Calculations on FePt (P4/mmm) (with the lattice vectors of MnFe) with LDA (VWN) yield an electronic density of states near the Fermi level (within about 0.2 eV) of 1.190 states/eV per atom, an average band velocity magnitude at E<sub>F</sub> of 5.148 10⁵ m/s and a largest single-site spin moment (m<sub>max</sub>) of 0.000 μB. As measured, unstrained FePt (CuAuI type, P4/mmm) has an ordered moment of 2.8 μB (for Fe, 300 K, ordered, moment parallel to c, neutron diffraction).

Calculations on zirconium triselenide (P2<sub>1</sub>/m) with GFN1-xTB (tight binding) yield an atomic volume of 22.0 A^3/atom. Experiment gives it a volume of 23.89 Å³/atom (diffraction).